| Formula | Space group | System | expt. | Theory | Remark | Result |
|---|---|---|---|---|---|---|
| Si₃Ge₂Sn | Imm2 | -2.4% biaxial strain in the (001) plane | - | DFT (LDA) | doubtful: the gap is so narrow that the bands may be crossed or inverted | calculated minimum direct band gap 0.143 eV |
| rock-salt PbSe | Fm-3m | -1.6% uniaxial strain along [110] | - | PET-MAD-S 1.6 (machine-learned potential) | - | strain energy 0.939 meV/atom; uniaxial stress σ (positive in tension) -0.654 GPa |
| GeCSi₆ | R3 | -1% biaxial strain in the (0001) plane | - | DFT (PBE) | - | cell volume per atom 15.9 Å³/atom |
| beta-tridymite SiO₂ | P6₃/mmc | +1.6% biaxial strain in the (10-10) plane | unstrained SiO2 (P63/mmc): volume = 15.23 Å³/atom (diffraction) | DFT (PBE) | - | cell volume per atom 17.9 Å³/atom |